LuGeSbO6 [P312, No. 149] was studied in DFT (r2SCAN), where its formation enthalpy equals -2.35 eV/atom.

Zn2SiO4 [Fddd] was studied in DFT (r2SCAN), where its cell volume per atom equals 13.6 Å³ per atom. Experiment gives Zn2SiO4 (R-3) a volume of 12.52 Å³/atom (diffraction).

rhombohedral perovskite GaLaO3 was studied in hybrid DFT (HSE06), where its calculated lowest direct bandgap equals 5.62 eV, its calculated density equals 7.25 g/cm^3 and its E_hull (compound itself excluded from the hull) equals 12 meV atom⁻¹. When GaLaO3 (orthorhombic perovskite, Pnma) is measured, the band gap is 4.4 eV. When GaLaO3 (perovskite, Pnma) is measured, the density is 7.208 g/cm³ (from unit-cell volume).

Within DFT (r2SCAN), Li2CdCl4 [Cmmm] is found to have a hole self-trapping energy of 0.71 eV and a depth of the in-gap state of the self-trapped hole of 2.55 eV.